compound & symmetry & system & theory & remark & result & observed \\
\hline
MgGeO3 & C2/m & -1.5% biaxial strain in the (001) plane & PBEsol & - & cell volume per atom 10.0 A^3/atom & unstrained MgGeO3 (C2/c): volume = 10.88 Å³/atom (293 K, diffraction) \\
magnesium iodide (MgI$_2$) & - & isolated sheet & PBE+D3(BJ) & - & EA 2.69 eV & - \\
Ba$_2$ZrSnO$_6$ & P4/mmm & - & LDA & - & calculated band gap 2.29 eV & BaZr0.5Sn0.5O3 (alloy, Pm-3m): band gap = 4.2 eV (UV-vis diffuse reflectance at room temperature) \\
cobalt ferrite (CoFe$_2$O$_4$) & Fd$\bar{3}$m & under 20 GPa & PBE & - & average DOS within approximately ±0.4 eV of the Fermi level 0.709 states/eV per atom; spin polarisation near the Fermi level -88.81 %; maximum atom-resolved spin moment 2.115 Bohr magnetons & - \\
LuSi2 & P6/mmm & +1% biaxial strain in the (0001) plane & MACE-MPA-0 (machine-learned potential) & without LO-TO splitting & ω$_{max}$(Γ) 408 cm^-1 & - \\
Tl$_3$VSe$_4$ & I$\bar{4}$3m & - & PET-OMat-S (machine-learned potential) & - & cell volume per atom 31.0 A^3/atom & - \\
Cr$_4$AlPbC$_2$ & P$\bar{6}$m2 & in the Cr$_4$AlGeC$_2$ lattice & LAK & - & average DOS within approximately ±0.2 eV of the Fermi level 0.430 states/eV per atom; spin polarisation near the Fermi level -8.57 %; maximum atom-resolved spin moment 2.025 Bohr magnetons & - \\
PbCdTe2 & R-3m & - & PET-MAD-S 1.6 (machine-learned potential) & without LO-TO splitting & ω$_{max}$(Γ) 113 cm^-1 & - \\
SnSSe & C2/m & - & LDA & doubtful: it includes the strain energy of another functional's geometry & energy measured from that of the Cm ordering with an unlike-pair fraction of 50% -2.630 meV/atom & - \\
indium nitride (InN) & P6$_3$/mmc & - & PBE+D3(BJ) & - & Voigt–Reuss–Hill shear modulus 38.70 GPa; VRH-averaged elastic modulus E 107.2 GPa; energy relative to wurtzite 330.2 meV/atom; Poisson's ratio ν$_H$ in the Hill approximation 0.385 & - \\
w-aluminum nitride & - & uniaxial strain ε = +2.4% along [11$\bar{2}$0] & PBEsol & - & lowest zone-center optical phonon frequency (negative if imaginary) 235.1 cm^-1; direction-averaged optical dielectric constant 4.590 & unstrained AlN (P63mc): electronic permittivity = 4.6 \\
Ba$_3$SrTa$_2$O$_9$ & P$\bar{3}$m1 & - & PBE & - & calculated minimum direct energy gap 3.671 eV & - \\
InGa$_2$P$_3$ & Imm2 & - & GFN1-xTB (tight binding) & - & cell volume per atom 23.4 A^3/atom & - \\
Mn2CoNiSb2 & R3m & +0.8% biaxial strain in the (11-20) plane & MACE-MPA-0 (machine-learned potential) & - & cell volume per atom 17.2 A^3/atom & - \\
TaPtS$_2$Se$_2$ & P$\bar{3}$m1 & - & LDA & - & average DOS within approximately ±0.2 eV of the Fermi level 0.351 states/eV per atom & - \\
potassium tetrafluoroindate (KInF$_4$) & I$\bar{4}$m2 & - & LDA & - & calculated band gap 3.90 eV & - \\
Ni$_3$Sn$_2$Sb$_2$ & C2/m & +1% axial strain along [001] at fixed cross-section & PBE & - & average nearest-neighbor distance ⟨d$_{NN}$⟩ 2.602 angstrom; shortest Sb–neighbor distance in the first coordination shell 2.548 angstrom; longest Sb bond length in the first coordination shell 2.775 angstrom & - \\
ScBiSe$_2$Te & R3m & - & optB88-vdW & - & calculated minimum direct energy gap 1.167 eV & - \\
SnPt$_2$SSe$_5$ & - & isolated sheet, uniaxially strained in-plane by +1%, normal to a shortest lattice vector, remaining dimensions unchanged & PBE & doubtful: the k-points may have missed a band edge, or a crossing of bands & EA 4.58 eV & - \\
Fe$_4$Co$_3$Ni & P4/mmm & +1.5% axial strain along [110] at fixed cross-section & MACE-MPA-0 (machine-learned potential) & - & energy difference ΔE with respect to the unstrained lattice 2.064 meV/atom; uniaxial stress (tension positive) 3.722 GPa & - \\
CoTiF$_6$ & Fm$\bar{3}$m & -3% equibiaxial strain in (001) & MACE-MPA-0 (machine-learned potential) & not the ground state & cell volume per atom 14.5 A^3/atom & - \\
GaAlO$_3$ & R32 & - & PBEsol & - & density ρ 5.246 g cm⁻³; average nearest-neighbor distance ⟨d$_{NN}$⟩ 1.898 angstrom; lattice parameter a 4.896 angstrom; c-axis length 13.24 angstrom; average distance from the Ga site to its 6 nearest neighbors 1.999 angstrom & - \\
Ti$_2$TaNbRu$_4$ & P4/mmm & +1.6% equibiaxial strain in (001) & PBEsol & - & cell volume per atom 14.9 A^3/atom & - \\
Tl3AsSe2S & Cm & - & LDA & doubtful: the gap is so narrow that the bands may be inverted & electron effective mass 0.27 m_0 & - \\